Calculated properties

Q: What does PBE0 give for tetragonal zircon BiVO4?
A: The calculated band-gap energy is 4.42 eV.

Task: estimate the LDA result for orthorhombic TiIrRhPt in Pmmm (+3% uniaxial strain along [100], other dimensions held).
Answer: calculated band-gap energy 0.00 eV

Task: estimate the HSE06 result for orthorhombic Ga3PAs2 in Cmc21.
Answer: calculated band-gap energy 1.72 eV

Task: estimate the PBEsol result for hexagonal Nb3N in P-6m2.
Answer: calculated band-gap energy 0.00 eV

Q: What does DD-PBE0 give for tetragonal Na2Mg2PAs in P4mm?
A: The calculated band-gap energy is 2.09 eV.

Task: estimate the r2SCAN+rVV10 result for trigonal ordered WSe1.5Te0.5 in P3m1 (+1.5% biaxial strain in the (0001) plane).
Answer: calculated band-gap energy 0.66 eV

Q: What does HSE06 give for rhombohedral YTl2InCl6 in R3?
A: The calculated band-gap energy is 4.46 eV.

Q: What does WC give for Ruddlesden-Popper Sr2TiO4?
A: The calculated band-gap energy is 1.99 eV.
Experiment gives it a band gap of 3.33 eV (Ruddlesden-Popper n=1 layered perovskite, tetragonal, powder, UV-Vis diffuse reflectance).

Q: What does LDA give for InAlSb2 in R3m (-0.75% biaxial strain in the (0001) plane)?
A: The calculated band-gap energy is 0.20 eV.

Task: estimate the HISS result for Ba4MgSn in P4/mmm.
Answer: calculated band-gap energy 0.00 eV

Q: What does RS-DDH give for Pb3MgSe2Te2 in R3m?
A: The calculated band-gap energy is 0.88 eV.

Task: estimate the PBEsol+DMFT result for Mg3NiPd2 in P4/mmm.
Answer: calculated band-gap energy 0.00 eV